DFT results

Within optB86b-vdW, rhombohedral PbBi2Po2S2 in R-3m, No. 166 is found to have a density of 8.49 g/cm³ and an energy above competing phases of -2 meV/atom. Within r2SCAN+rVV10, orthorhombic Ba3Pb5S8 in Pmm2, No. 25 is found to have a density of 6.15 g/cm³, an energy above competing phases of 9 meV/atom and a cohesive energy of 4.25 eV/atom. cubic LiAlSi in F-43m, No. 216 was studied in hybrid DFT (HSE06), where its energy of formation equals -0.3 eV per atom. Within r2SCAN+D4, RhOCl in Pmmn is found to have a density-of-states mass of the electrons of 2.36 mₑ, an electrons' least distance to the next band, among the states near their edge of 0.10 eV, an electron mass in the lightest direction of 0.34 mₑ, an electron mass in the heaviest direction of 5.78 mₑ, an electrons' distance to the next band at their edge of 0.32 eV and a density-of-states mass of the holes of 0.84 mₑ. monoclinic strontium metaniobate was studied in DFT (r2SCAN), where its energy of formation equals -3.1 eV per atom. TiNbO2 in R-3m was studied in r2SCAN, from the Fermi surface, where its mean plasma frequency equals 3.12 eV. Pd3Al2 in I4/mmm was studied in vdW-DF-cx, where its net moment equals 0.0 μB per atom. Within hybrid DFT (HSE06), KSnF3 in P-1 is found to have a computed least direct gap of 4.37 eV. cubic LiNiAl2 in Fm-3m, No. 225 was studied in DFT (r2SCAN), where its phonon-limited resistivity at 300 K along the best direction in r2SCAN equals 4.93 μΩ cm, its ratio of the highest to the lowest resistivity by direction in r2SCAN equals 1, its phonon-limited resistivity at 77 K by Ziman's formula equals 0.43 μΩ cm, its rise of the phonon-limited resistivity with temperature at 300 K in r2SCAN equals 0.41 % per K, its Drude lifetime of the electrons at 300 K in r2SCAN equals 20.6 fs and its plasma energy in r2SCAN equals 6.94 eV. hexagonal Hf3Zr3PdBi2 in P-62m, No. 189 was studied in DFT (PBEsol), where its phonon-limited resistivity at 300 K along the best direction equals 20.05 μΩ cm, its ratio of the highest to the lowest resistivity by direction equals 8.01, its phonon-limited resistivity at 77 K by Ziman's formula equals 9.02 μΩ cm, its rise of the phonon-limited resistivity with temperature at 300 K equals 0.351 % per K, its Drude lifetime of the electrons at 300 K equals 9.9 fs and its plasma energy in PBEsol equals 3.20 eV. Within hybrid DFT (HSE06), tetragonal GePoO4 in I41/amd, No. 141 is found to have a computed least direct gap of 4.74 eV. orthorhombic CsCaLu(CN2)F4 in Pnma, No. 62 was studied in DFT (r2SCAN), where its volume equals 19 Å³ per atom. monoclinic KCl3 (potassium trichloride) in C2/m, No. 12 was studied in r2SCAN+rVV10, where its density equals 1.92 g/cm³, its energy above competing phases equals 50 meV/atom and its cohesive energy equals 2.45 eV/atom. Within r2SCAN+D4, orthorhombic HgF·H2O in Cmmm, No. 65 is found to have a computed band gap of 2.8 eV. Within r2SCAN+D4, As8O13 in R3m is found to have an energy of formation of -1.3 eV per atom. hexagonal YNiIr3Zn in P-6m2, No. 187 was studied in DFT (r2SCAN), where its net moment equals 0.0 μB per atom. tetragonal FeGa3As4 in P-4m2, No. 115 was studied in r2SCAN+rVV10, where its hole mass in the heaviest direction equals 1.17 mₑ, its holes' distance to the next band at their edge equals 0.48 eV, its electrons' least distance to the next band, among the states near their edge equals 0.00 eV and its holes' least distance to the next band, among the states near their edge equals 0.29 eV. Within hybrid DFT (HSE06), orthorhombic MgIn2S4 (magnesium indium sulfide) in Imma, No. 74 is found to have a computed band gap of 2.0 eV. monoclinic UB2O6 (uranyl metaborate) in C2/c, No. 15 was studied in DFT (PBEsol), where its density equals 5.02 g/cm³. As measured, UB2O6 (C2/c) has a density of 5.1 g/cm³ (calculated from X-ray cell, X-ray diffraction). Within an optimally tuned hybrid (PBE-based), tetragonal thallium indium diselenide is found to have a tuned share of exact exchange at short range of 26.3 % and a spread of the Wannier function that it's tuned on of 3.32 Å². Within r2SCAN+rVV10, hexagonal KHgSn in P63/mmc, No. 194 is found to have an energy of formation of -0.2 eV per atom. Within DFT (PBE), hexagonal LaYbIn4 in P-6m2, No. 187 is found to have a net moment of 0.0 μB per atom. rhombohedral TlLuSe2 in R-3m, No. 166 was studied in r2SCAN+rVV10 (remark: without LO-TO splitting), where its top optical phonon equals 172 cm⁻¹. Within DFT (r2SCAN), orthorhombic YNi in Cmcm, No. 63 is found to have a volume of 20 Å³ per atom. In the lab, YNi (Pnma) shows a volume of 20.34 Å³/atom (diffraction). Within rev-vdW-DF2, rhombohedral BiGeI in R-3m, No. 166 is found to have a volume of 39 Å³ per atom. Within DFT (r2SCAN), tetragonal TlAu(CN)4 in I41/a, No. 88 is found to have a net moment of 0.0 μB per atom. Ca2MgGaN3 in Cm was studied in DFT (r2SCAN), where its energy above competing phases equals 16 meV/atom. Within r2SCAN+rVV10 with independent particles and HSE06's gap, CsGaSe2-mC16 in C2/c is found to have an electronic permittivity by independent particles of 4.53, a Abbe number of 16.5, a spread of the onset of absorption between polarisations of 0.07 eV, a limiting solar efficiency of a film 500 nm thick of 0.5 % and an absorption coefficient at 589 nm of 0.00 per μm. Within r2SCAN+D4, LiBiSeBr2 in Cmcm (remark: without LO-TO splitting) is found to have a top optical phonon of 421 cm⁻¹. orthorhombic ZrSCl in Cmcm, No. 63 was studied in r2SCAN+rVV10, where its energy of formation equals -2.0 eV per atom. hexagonal Li3S in P63/m, No. 176 was studied in DFT (LDA), where its depth of absorption at 30.4 nm by TDDFT equals 727.1 nm, its depth of absorption at 58.4 nm by TDDFT equals 44.4 nm, its reflectance at 30.4 nm by TDDFT equals 0.04 %, its reflectance at 58.4 nm by TDDFT equals 2.3 % and its depth of absorption at 30.4 nm over that at 58.4 nm equals 16.4. hexagonal Sc5Ge3 in P63/mcm, No. 193 was studied in DFT (r2SCAN), where its root-mean-square Fermi velocity equals 2.00 10⁵ m/s.